| formula | space group | system | experimental value | method | volume [Å³/atom] |
|---|---|---|---|---|---|
| Sn4CuAu3 | Pmma | uniaxially strained by +2% along [001] | - | SevenNet-0 (machine-learned potential) | 22.8 |
| bct Sn | I4/mmm | - | volume 29.51 Å³/atom (diffraction) | DFT (r2SCAN) | 27.1 |
| In3Ag2Au | Amm2 | uniaxially strained by +1% along [100] | - | DFT-LDA | 19.4 |
| spinel Hf3N4 | - | - | Hf3N4 (I-43d): volume 10.75 Å³/atom (diffraction) | DFT (PBEsol) | 13.0 |
| SnSi3 | P3m1 | - | - | DFT (PBE) | 23.9 |
| 2H-SnS2 | P-3m1 | -2.4% biaxial strain parallel to (0001) | - | PET-OMat-S+D3(BJ) (machine-learned potential) | 22.3 |
| Co6TiGe6 | P6/mmm | -2% biaxial strain parallel to (11-20) | - | DFT (PBE) | 12.8 |
| Hf3ZrO8 | Pmm2 | - | - | SevenNet-l3i5 (machine-learned potential) | 11.4 |